First-principles data

Crystal & Symmetry & Case & Method & Remark & Total magnetic moment per atom [μB per atom] & experiment \\
\hline
monoclinic ordered NiCl1.5Br0.5 & C2/m & 2D slab, 1 layer & rev-vdW-DF2 & - & 0.7 & - \\
orthorhombic NiCoFe & Imm2 & (100)-oriented surface, 4.9 Å film & PBE & - & 1.8 & - \\
cubic cobalt & Fm-3m & (110)-oriented surface, 5.0 Å film & LDA & - & 1.7 & - \\
Gadox (gadolinium oxysulfide) & - & - & PBE & - & 2.8 & - \\
CePtSi2 & Cmcm & (001) surface, 4.2 Å film & PBE & - & 0.2 & - \\
orthorhombic iron monoboride & Pnma & (001)-oriented surface, 5.9 Å film & PBEsol & - & 0.9 & - \\
monoclinic CrMoSiGe & P21 & (001)-oriented surface, 4.8 Å film & PBEsol & - & 0.4 & - \\
hexagonal ordered MnSb0.75As0.25 & P-6m2 & - & r²SCAN & - & 1.7 & - \\
K2ReICl5 & I4mm & - & RPBE & - & 0.3 & - \\
rhombohedral Co3Fe3Mn2 & R-3m & - & PBE & - & 2.1 & - \\
tetragonal ZnCeSbO & P4/nmm & (100)-oriented surface, 4.1 Å film & PBEsol & - & 0.3 & - \\
VO2(B) & C2/m & (100) surface, 11.5 Å film & PBEsol & - & 0.3 & - \\
orthorhombic FeCo & Cmmm & (010)-oriented surface, 11.9 Å film & PBE & - & 2.2 & - \\
SmScIr4 & F-43m & - & r²SCAN & - & 0.8 & - \\
Cr2TaNbSe8 & Pm & - & MS2 & - & 0.5 & - \\
tetragonal Co2Fe2VMnSi2 & P-4m2 & - & PBE & - & 0.7 & - \\
orthorhombic yttrium chromite & - & (100)-oriented surface, 8.4 Å film & r²SCAN & not the ground state & 0.6 & - \\
MnHgTe2 & R3m & (11-20) surface, 6.8 Å film & PBE & not the ground state & 1.2 & - \\
tetragonal MnLi2Na4Cl8 & I4/mmm & - & PBE & - & 0.3 & - \\
FeNiCl4 & C2/m & sheet, 1 layer & rev-vdW-DF2 & - & 1.0 & - \\
monoclinic CuNiCo4 & Cm & - & rSCAN & - & 1.3 & - \\
monoclinic NiPtCoFe & Cm & - & PBEsol & - & 1.3 & Fe0.25Co0.25Ni0.25Pt0.25 (alloy, Fm-3m): saturation moment per atom 1.464 μB (magnetization isotherm at 50 K) \\
monoclinic Ni2Fe5 & C2/m & (100)-oriented surface, 12.2 Å film & PBEsol & - & 2.0 & - \\
CoPtNi & Imm2 & - & optB88-vdW & - & 0.9 & - \\